Formula	Symmetry	Functional	Volume [Å³/atom]	experiment
TaPt	#51	r2SCAN+rVV10	16.0	-
Li8SrCaBi4	#10	DFT (PBEsol)	23.4	-
Zr2TaS6	#12	rVV10	21.9	-
CaWF6	#225	r2SCAN meta-GGA	18.8	-
KGaTe2	#12	WC	30.5	-
NbAu	#67	r2SCAN meta-GGA	17.7	-
Fe2Se2S	#5	r2SCAN meta-GGA	15.3	-
WFe3Si2	#123	SevenNet-l3i5 (machine-learned potential)	11.8	-
Sc2S2BrI	#25	r2SCAN+D3(BJ)	27.4	-
inverse perovskite Ba3PbO	-	N12	32.5	volume 32.54 Å³/atom (diffraction)
Sr4PbS5	I4/m	PET-OMat-S (machine-learned potential)	27.7	-
GaScO3	#161	HSE06 hybrid DFT	10.6	-
Sr4Pd4Au4As4BiSb3	#107	HSEsol	22.4	-
CaFeC	#129	MACE-MPA-0 (machine-learned potential)	16.6	-
Ga3AlAs4	#38	MACE-MPA-0 (machine-learned potential)	23.6	-
MgHf2Zr2N5	Cm	DFT (PBEsol)	11.3	-